In$_5$P$_2$As$_2$Sb in Cm, neutral vacant In site (VIn) (next to 2 As and 2 P), 30 atoms per supercell by r²SCAN -> mean outward shift of the defect site's first shell of neighbours -0.198 Å, largest shift of a host atom 0.292 Å
Pd$_2$NiGe$_4$ in R-3m by HSE06 -> density of states within about 0.2 eV of the Fermi level 0.300 states/eV per atom
Sc5GeS4 in I4/m by optB86b-vdW -> density of states within about 0.2 eV of the Fermi level 0.455 states/eV per atom
HfTiN2 in R-3m by rev-vdW-DF2 -> density of states within about 0.4 eV of the Fermi level 0.400 states/eV per atom
AlSF in P3m1 by rVV10 -> volume 19.2 Å³/atom
V3W2Al in P4/mmm, Ge substituting for Al, 1 in 4 by r²SCAN (remark: doubtful: the average over energy may be far from the value at the Fermi level itself, and can even change the other way) -> density of states within about 0.4 eV of the Fermi level 0.750 states/eV per atom
KAuI$_4$O$_{12}$ in P1, Sn dopant on an I site (SnI) (site 3 of 4), dopant: Sn, 12.5% by HSE06 -> theoretical widest gap near the Fermi level 1.571 eV, theoretical gap between filled and empty levels 1.399 eV, net spin moment of the cell 1 μB, largest spin moment on one atom 0.302 μB
(100) MgZn$_2$S$_2$Se surface in Imm2, 7.8-Å-thick slab by HSE06 -> theoretical smallest direct gap 3.454 eV
NbW$_3$Mo$_2$C$_3$ in P3m1 by r²SCAN -> density of states within about 0.4 eV of the Fermi level 0.420 states/eV per atom
(010) Ba$_6$PtS$_5$ surface in C2/m, 6.7-Å-thick slab by HSE12s+SOC -> theoretical smallest direct gap 1.584 eV
(100) Pt$_5$Cu$_4$ surface in I4/mmm, 16.1-Å-thick slab by LDA -> work function 5.17 eV
MgCu$_2$SiSSe$_3$ in Cm by r²SCAN -> volume 21.0 Å³/atom
(110) CuSnSb$_2$ surface in I-42d, 4.3-Å-thick slab by r²SCAN -> mean distance to the nearest neighbour 2.714 Å, distance between the film's outermost nuclei 2.333 Å, shortest distance between two atoms 2.601 Å
(100) ordered Mg$_{0.4}$Cd$_{0.6}$Te surface in Imm2, 4.6-Å-thick slab by HISS -> theoretical band gap 3.39 eV [experiment: Mg0.4Cd0.6Te (alloy, F-43m): band gap = 2.35 eV (film, 5 K)]
MgMo$_2$Ni$_2$Rh in I4mm by r²SCAN -> formation energy -0.08 eV/atom
(11-20) Sc$_2$InSe surface in R-3m, 7.3-Å-thick slab by r2SCAN+SOC (remark: doubtful: it includes the strain energy of another functional's geometry) -> surface energy 1.04 J/m2
Pd$_3$AgS$_4$ in P4$_2$/m, neutral vacant Pd site (VPd) (site 2 of 2), 32 atoms per supercell by GAM -> theoretical gap between filled and empty levels 0.000 eV
orthorhombic CaTiO3 in Pnma, Ba substituting for Ca, 1 in 8 by r2SCAN+SOC -> substitution energy 1.05 eV
(100) ordered Zr$_{0.5}$Ti$_{0.5}$Sb surface in P2$_1$, 11.0-Å-thick slab by HSE06 -> density of states within about 0.2 eV of the Fermi level 0.403 states/eV per atom
Ti5Nb in Amm2, (010) surface, 6.5 Å film by r²SCAN -> surface energy 1.97 J/m2
Pd$_5$Sn in R32, Au dopant on a Pd site (AuPd) (next to 10 Pd and 2 Sn), sublattice concentration 1/20 by PBEsol -> substitution energy 0.09 eV
Pt$_3$Sn$_4$ in R-3m, Pb dopant on a Sn site (PbSn) (7-fold site), dopant: Pb, 25% by HSE06 -> density of states within about 0.4 eV of the Fermi level 0.283 states/eV per atom
(11-20) InGaAlAs$_3$ surface in P3m1, 10.3-Å-thick slab by SCAN (remark: doubtful: it includes the strain energy of another functional's geometry) -> surface energy 0.66 J/m2
Hf2MoPd in P4/mmm by PBEsol -> lowest optical phonon at the zone centre (negative if imaginary) 82.06 cm⁻¹
(100) Ta$_5$Pt surface in C2/m, 19.3-Å-thick slab by r²SCAN -> surface energy 3.62 J/m2
LaAuCu$_4$ in F-43m, Cd dopant on an Au site (CdAu), sublattice concentration 1/4 by vdW-DF-C09 (remark: doubtful: it includes the strain energy of another functional's geometry) -> substitution energy 0.57 eV
IrCuIn$_4$ in Fmmm, neutral In on the Ir site (InIr), 24 atoms per supercell by r2SCAN+SOC -> density of states within about 0.4 eV of the Fermi level 0.429 states/eV per atom
BaPbFeNbO6 in F-43m by PBEsol -> theoretical band gap 0.00 eV
Fe$_3$Ga$_2$ in R-3m, Hg dopant on a Ga site (HgGa), sublattice concentration 1/14 by TM (remark: doubtful: it includes the strain energy of another functional's geometry) -> substitution energy 1.74 eV
Au2BrI in P42cm by r²SCAN -> hole mass (harmonic mean over directions) 0.585 m_e
AgCuAsO4 in I-4, neutral Li interstitial, 28-atom cell, from the pure elements by PBEsol -> formation energy -2.97 eV
InGa$_5$PAs$_5$ in P2, Fe dopant on a Ga site (FeGa) (site 2 of 3), sublattice concentration 1/10 by PET-OMat-S (machine-learned potential) -> substitution energy 1.63 eV